First-principles data

BiSbSe2Te, sheet; revTPSS; ionization energy 5.6 eV
LaY$_{2}$ScO$_{6}$ in R3, +1% uniaxial strain along [11-20]; DFT-LDA; theoretical band gap 4.2 eV
Mn3SnC in Pm-3m, +2% biaxial strain in the (001) plane, other dimensions held; LAK; net magnetic moment 1.8 μB/atom; vs measured: unstrained Mn3SnC (cubic antiperovskite, Pm-3m): saturation moment per atom 0.234 μB (powder, 5 K, SQUID magnetization)
3R-MoSSe in R3m; revTPSS (remark: doubtful: it includes the strain energy of another functional's geometry); formation energy -0.8 eV/atom
CsTlPb$_{2}$F$_{6}$ in R3; HSE06@PBE; theoretical band gap 4.5 eV
InGaAl₄As₆ in C222; r²SCAN; hole mass (harmonic mean over directions) 0.232 m_e
NiSi$_{2}$ in Fm$\bar{3}$m, -2.4% biaxial strain in the (110) plane; PET-OMAD-S (machine-learned potential); volume 13 Å³/atom; vs measured: unstrained NiSi2 (Fm-3m): volume 13.17 Å³/atom (diffraction)
ScNbCS in R3m, -2.4% uniaxial strain along [0001]; r²SCAN; mean transverse strain 0.581 %
TaW2MoSe8 in Pmm2, +2% biaxial strain in the (010) plane; GFN1-xTB (tight binding); volume 19 Å³/atom
Ta$_{2}$Se$_{5}$ in Pbam; SevenNet-l3i5+D3(BJ) (machine-learned potential) (remark: doubtful: it relaxed to a cell whose proportions differ from the given one's by over 8%); volume 25 Å³/atom
Ti$_{4}$S$_{2}$Se$_{3}$Te$_{3}$ in P3m1; PBE+D3(BJ); volume 22 Å³/atom
K2NiF4-type Sr$_{2}$HfO$_{4}$, at 4 GPa; GGA-PBE; lattice constant a 4.074 Å; lattice constant c 12.70 Å; density 6.584 g/cm³; mean distance to the nearest neighbour 2.151 Å; mean distance from the Sr site to its 9 nearest neighbours 2.779 Å
Cd3HgTe4 in P3m1; Stillinger-Weber (force field) (remark: without LO-TO splitting); highest zone-center phonon frequency 202 cm-1
CoNi2Cu2 in R3m, -0.75% biaxial strain in the (0001) plane; r²SCAN; density of states within about 0.2 eV of the Fermi level 0.786 states/eV per atom; spin polarisation near the Fermi level -59.36 %; largest spin moment on one atom 1.985 μB; energy relative to the unstrained cell 1.692 meV/atom; mean in-plane stress, positive in tension -3.383 GPa
Al$_{5}$InN$_{6}$ in P$\bar{3}$m1; DFT-LDA; formation energy -1.3 eV/atom
SiC in P3m1, at 4.5 GPa; RPBE; hole mass (harmonic mean over directions) 0.566 m_e; vs measured: SiC (6H, P63mc) at ambient pressure: hole mass 1 m_e
ZnCl2, sheet; PET-MAD-S 1.6 (machine-learned potential); mean in-plane Young's modulus of the sheet 37.22 N/m
hexagonal ZnSe; GGA-PBEsol; theoretical smallest direct gap 1.073 eV; vs measured: band gap 2.8 eV (wurtzite, 300 K, direct)
Ga$_{2}$Al$_{3}$As$_{3}$Sb$_{2}$ in R3m; GGA-PBEsol; lattice constant a 4.149 Å; lattice constant c 50.76 Å; density 4.534 g/cm³; mean distance to the nearest neighbour 2.507 Å
NaLaHf$_{2}$O$_{6}$ in Amm2, started as Amm2; SevenNet-l3i5 (machine-learned potential); volume 14 Å³/atom
PbNi$_{2}$O$_{3}$ in Cmmm, at 6 GPa; GGA-PBEsol; density of states within about 0.2 eV of the Fermi level 0.684 states/eV per atom; spin polarisation near the Fermi level -26.52 %; largest spin moment on one atom 0.205 μB
Au$_{2}$Ta$_{2}$P$_{3}$Cl$_{3}$ in Amm2; GGA-PBE; density 8.095 g/cm³; mean distance to the nearest neighbour 2.488 Å; lattice constant a 9.180 Å; lattice constant b 3.209 Å; lattice constant c 13.30 Å
TlInS$_{2}$ in I4/mcm, on the lattice of TlInSe2; SevenNet-l3i5 (machine-learned potential) (remark: without LO-TO splitting); highest zone-center phonon frequency 288 cm-1
Al$_{2}$GaP$_{3}$ in Cc, +3% biaxial strain in the (001) plane; PET-MAD-S 1.6 (machine-learned potential); volume 21 Å³/atom